We ran WC on lanthanum orthoniobate (LaNbO4) [I4_1/a] and found that its volume per atom is 13.9 Å³/atom. Measurements on LaNbO4 (C2/c) find a volume of 13.85 Å³/atom (diffraction).
When VCa5O6 [C2/m] is calculated with DFT-HSE06 (remark: not the ground state), the maximum site-projected spin moment is 2.465 μ_B.
When RhNaSe2 [R-3m] is calculated with MN15, the calculated minimum direct band gap is 3.308 eV.
We ran DFT-r2SCAN on Si2CGe [P6_3mc] (under biaxial strain of -2.25% in the (0001) plane, other dimensions fixed) and found that its ⟨dNN⟩ is 2.017 Å, its minimum first-shell coordination distance d_min of Si is 1.903 Å and its first-shell Si bond distance (max.) is 2.022 Å.
We ran DFT-r2SCAN on B2AsP [R3m] (2 + 2 superlattice) and found that its crystal density is 4.179 g/cm3, its ⟨dNN⟩ is 1.992 Å, its lattice constant a is 3.297 Å, its c-axis length is 32.30 Å, its P–neighbour distance averaged over the 4 closest atoms is 1.995 Å and its As–neighbour distance averaged over the 4 closest atoms is 2.043 Å.
When GeSi8C [R3m] (under biaxial strain of +1.5% in the (10-10) plane, other dimensions fixed) is calculated with DFT-PBEsol, the DOS within ~0.2 eV of EF is 0.088 states/eV per atom, the strain-induced change in total energy is 6.066 meV per atom and the direction-averaged in-plane stress σip (positive for tension) is 3.444 GPa.
We ran DFT-PBEsol on Nb5Cu [Cmmm] and found that its bulk elastic modulus is 180 GPa.
When TaNiGa [F-43m] (+2% biaxial strain in the (001) plane) is calculated with PET-OMat-S (machine-learned potential), the strain-induced change in total energy is 11.41 meV per atom and the direction-averaged in-plane stress σip (positive for tension) is 5.729 GPa.
We ran HSE06+BSE on LaTaO4 [I41/amd] (remark: doubtful) and found that its binding energy E_bind of the lowest momentum-direct exciton is 0.845 eV and its RI at 589 nm (incl. excitons) is 1.998.
We ran PET-MAD-S 1.6 (machine-learned potential) on Ag3Rb2FrAs2 [R-3m] and found that its modulus of rigidity (Hill average) is 9.82 GPa, its Hill-averaged Young's modulus is 25.75 GPa, its elastic stiffness c11 is 35.41 GPa, its elastic stiffness c12 is 14.85 GPa, its elastic stiffness c13 is 16.70 GPa and its elastic stiffness c33 is 37.17 GPa.
When Mg3AsCl3 [Pm-3m] is calculated with HSEsol, the calculated minimum direct band gap is 3.063 eV.
We ran DFT-HSE06 on La4Ba2SO7 [R3m] (+4.5% equibiaxial strain in (0001)) (remark: without LO-TO splitting) and found that its highest phonon wavenumber at q = 0 (without LO–TO splitting) is 443 cm^-1.
When beryllium telluride (BeTe) [F-43m] is calculated with DFT-r2SCAN, the volume per atom is 22.7 Å³/atom.
When Ti2Ba3O7 [Fmm2] (-2.25% axial strain in the [010] direction) is calculated with DFT-PBEsol, the volume per atom is 13.9 Å³/atom.
When RbAsF4 [C2] is calculated with PET-MAD-S 1.6 (machine-learned potential), the volume per atom is 18.6 Å³/atom.
We ran HISS on bcc elemental sodium (-2.25% equibiaxial strain in (111)) and found that its calculated band gap Eg is 0.00 eV. Experiment gives unstrained Na (bcc, Im-3m) a band gap of 0 eV (a metal, no gap).